{"formula": "PtGe3O8", "sg": "P2", "xc": "DFT (r2SCAN)", "bulk modulus [GPa]": 256}
{"formula": "Li2Sc2Zr5N8", "sg": "P-3m1", "xc": "DFT (r2SCAN)", "bulk modulus [GPa]": 198}
{"formula": "BeGa2O4", "sg": "Cc", "xc": "DFT (r2SCAN)", "formation energy [eV per atom]": -2.31}
{"formula": "half-Heusler TiNiGe", "sg": "F-43m, No. 216", "xc": "DFT-PBEsol", "mean surface energy of the equilibrium shape [J/m²]": 2.25, "flatness of the equilibrium shape": 1, "elongation of the equilibrium shape": 1, "sphericity of the equilibrium shape": 0.94, "formation energy of a 5 nm particle [eV per atom]": -0.482}
{"formula": "Y4Hf5N10 (10-1) surface", "sg": "P2/m, No. 10", "xc": "DFT (r2SCAN)", "surface energy [J/m²]": 1.72}
{"formula": "Cu6Si (0001) surface", "sg": "R-3m, No. 166", "xc": "DFT (r2SCAN)", "surface energy [J/m²]": 1.62}
{"formula": "scandium aluminate", "sg": "C2/m, No. 12", "xc": "DFT (r2SCAN)", "density [g/cm³]": 3.55, "energy above competing phases [meV/atom]": 30, "cohesive energy [eV/atom]": 6.78, "measured": "ScAlO3 (perovskite, Pnma): density 4.28 g/cm³"}
{"formula": "Si3P4 (110) surface", "sg": "I-42m, No. 121", "xc": "DFT (r2SCAN)", "surface energy [J/m²]": 0.93}
{"formula": "Ce4IrO9", "sg": "Fmmm, No. 69", "xc": "DFT (r2SCAN)", "remark": "the magnetic order is undecided", "net magnetic moment [μB per atom]": 0.07}
{"formula": "Zr6CuAu2", "sg": "P-62m, No. 189", "xc": "DFT (r2SCAN)", "computed band gap [eV]": 0.00}
{"formula": "K5As4", "sg": "P1, No. 1", "xc": "r²SCAN+rVV10", "density [g/cm³]": 2.62, "energy above competing phases [meV/atom]": 90, "cohesive energy [eV/atom]": 2.37, "states at Fermi level [per eV per atom]": 0.13}
{"formula": "LiSiB6", "sg": "R-3m", "xc": "hybrid DFT (HSE06)", "computed least direct gap [eV]": 2.97}
{"formula": "β-gallium(II) sulfide", "sg": "P63/mmc, No. 194", "xc": "rev-vdW-DF2", "volume [Å³ per atom]": 22.0, "measured": "volume 21.57 Å³/atom (diffraction)"}
{"formula": "Hf4Tl3C2", "sg": "P-6m2, No. 187", "xc": "DFT (r2SCAN)", "density [g/cm³]": 13.18, "energy above competing phases [meV/atom]": 50, "cohesive energy [eV/atom]": 5.81, "states at Fermi level [per eV per atom]": 0.28}
{"formula": "Rb2GdScO4", "sg": "Pbcm, No. 57", "xc": "PBEsol, at the ground state's structure", "estimated depth of Ce³⁺'s 5d level below the conduction band [eV]": 0.34}
{"formula": "Cu23Au7Tl2", "sg": "I4/mmm", "xc": "DFT (r2SCAN)", "formation energy [eV per atom]": 0.00}
{"formula": "Ga32As31 (110) surface", "sg": "P-43m, No. 215", "xc": "RPBE", "remark": "relaxed again to a volume 9% larger than its try's", "adsorption energy of H by RPBE [eV]": -0.42}
{"formula": "LiCo2Ni2", "sg": "I4/mmm, No. 139", "case": "elements: metals", "xc": "DFT (r2SCAN)", "energy of the cheapest swap of two unlike atoms [eV]": -0.01}
{"formula": "AgIn5S8", "sg": "F-43m, No. 216", "xc": "DFT (r2SCAN)", "formation energy [eV per atom]": -0.72}
{"formula": "Ba2La5MgGa12", "sg": "R-3m", "xc": "r²SCAN+rVV10", "remark": "with most of the surface rearranged", "mean surface energy of the equilibrium shape [J/m²]": 0.82, "share of the equilibrium shape on its main form of face [%]": 48, "flatness of the equilibrium shape": 2.03, "elongation of the equilibrium shape": 1, "sphericity of the equilibrium shape": 0.84, "formation energy of a 5 nm particle [eV per atom]": -0.491}
{"formula": "Cu2HgSnTe2Se2", "sg": "C2", "xc": "hybrid DFT (HSE06)", "computed band gap [eV]": 0.37}
{"formula": "Ba3FeSi2O8", "sg": "C2/m, No. 12", "xc": "hybrid DFT (HSE06)", "computed band gap [eV]": 4.08}
{"formula": "titanium dichloride", "sg": "P63/mmc, No. 194", "xc": "r²SCAN+D4", "net magnetic moment [μB per atom]": 0.00}
{"formula": "hafnium titanate", "sg": "P2/c, No. 13", "xc": "DFT (r2SCAN)", "density [g/cm³]": 7.26, "energy above competing phases [meV/atom]": 19, "cohesive energy [eV/atom]": 7.28, "measured": "HfTiO4 (Pbcn): density 7.21 g/cm³"}